Simulation summary

## FrLi2As [Pmmn], (010) surface, 17.6 Å film
DFT-r2SCAN results
ionization energy: 2.63 eV

## L11 PtCu [R-3m], Sn substituting for Pt, 1 in 16
MS0 results
remark: doubtful: it includes the strain energy of another functional's geometry
substitution energy: 0.09 eV

## Sc2S3 (scandium(III) sulfide) [Fddd], arsenic replacing sulfur (As_S) (site 1 of 2), 1 in 24
DFT-PBEsol results
substitution energy: 2.94 eV

## Sc9NbGe6 [P1], middle pair
DFT-HSE06 results
remark: doubtful: the average over energy may be far from the value at the Fermi level itself, and can even change the other way
average DOS within approximately ±0.4 eV of the Fermi level: 0.437 states/eV per atom

## V6MnCo [P4/mmm], gallium replacing cobalt (Ga_Co), 1 in 4
r2SCAN+rVV10 results
average DOS within approximately ±0.4 eV of the Fermi level: 0.933 states/eV per atom

## gamma-indium monoselenide, silicon replacing selenium (Si_Se) (site 2 of 2), 1 in 14
HSE12 results
computed largest spacing between adjacent energy levels near the Fermi level: 0.952 eV
computed HOMO-LUMO energy gap ΔE_HL: 0.952 eV
measured: undoped InSe (R3m): band gap 1.26 eV (300 K, Photoluminescence)

## Cs4FeO3 [P-1], gallium replacing iron (Ga_Fe), 1 in 4
DFT-HSE06 results
substitution energy: 0.46 eV

## InGa7Te4S4 [P3m1], bromine replacing tellurium (Br_Te) (site 2 of 4), 1 in 12
DFT (LDA) results
remark: doubtful: it includes the strain energy of another functional's geometry
substitution energy: -0.41 eV

## ZrPd2Zn2, (100)-oriented slab, about 11 Å thick (on the ordered crystal's own axes)
DFT-PBEsol results
average DOS within approximately ±0.2 eV of the Fermi level: 0.694 states/eV per atom

## Hf5Ru4In [P4/mmm], (110) surface, 6.7 Å film
r2SCAN+SOC results
computed energy gap: 0.00 eV

## Ba2Sr2O3 [Cmm2]
AM05 results
remark: doubtful: it includes the strain energy of another functional's geometry
E_mix (ref. Ba4O3 and Sr4O3, both P-43m): 10.22 meV atom⁻¹

## MnI4 [P-1], neutral I vacancy (1-fold site), 30-atom cell, Mn-rich
optB88-vdW results
remark: doubtful: it includes the strain energy of another functional's geometry
E_form: 0.39 eV

## Na2LiRhCl6 [R3], neutral rhodium self-interstitial (Rh_i), 30-atom cell, from the pure elements
optB88-vdW results
remark: doubtful: it includes the strain energy of another functional's geometry
E_form: 2.50 eV

## PdNi, (11-20)-oriented slab, about 8 Å thick, with Ru for the outermost Pd
GAM results
remark: doubtful
electron work function: 4.24 eV

## TiAu2 [I4/mmm], tungsten replacing gold (W_Au), 1 in 18
DFT-PBEsol results
substitution energy: 1.60 eV

## TiMo4S8Se2 [Cm], 2D slab, 2 layers
r2SCAN+D3(BJ) results
average DOS within approximately ±0.2 eV of the Fermi level: 0.294 states/eV per atom

## BaNi4O8 [R-3m]
rMS-RPBEl results
average DOS within approximately ±0.4 eV of the Fermi level: 0.480 states/eV per atom
spin polarization near E_F: 24.32 %
largest single-site spin moment (m_max): 1.506 Bohr magnetons

## SrAg2Al2 [P4/nmm]
DFT-PBEsol results
compression modulus: 66 GPa

## TiRu3O8 [P2/m], neutral vacant ruthenium site (Va_Ru) (site 1 of 2), 48-atom cell, from the pure elements
mBEEF results
remark: doubtful: it includes the strain energy of another functional's geometry
E_form: 3.38 eV

## HgZnTe2 [P2], indium replacing mercury (In_Hg) (site 1 of 2), 1 in 6
DFT-PBEsol results
computed HOMO-LUMO energy gap ΔE_HL: 0.000 eV

## SrCl4 [P-1], (100) slab, 15.3 Å film
DFT-PBEsol results
electron affinity: 4.77 eV

## GaAlSe3, Sn substituting for Ga in a sheet, 1 in 6
DFT-HSE06 results
electron affinity: 5.30 eV

## Mg3BN3 (magnesium boron nitride) [P4/mmm], rhenium replacing magnesium (Re_Mg) (4-fold site), 1 in 24
DFT-r2SCAN results
remark: doubtful: the moment doesn't fit the electron count, so bands are partly filled on this k-mesh
net magnetic moment of the simulation cell (spin only): 2.778 Bohr magnetons
largest single-site spin moment (m_max): 1.440 Bohr magnetons

## Cd3HgSe2Te2 [Amm2], neutral vacant selenium site (Va_Se) (next to 2 Cd and 2 Hg), 32-atom cell, from the pure elements
DFT-PBEsol results
E_form: 1.82 eV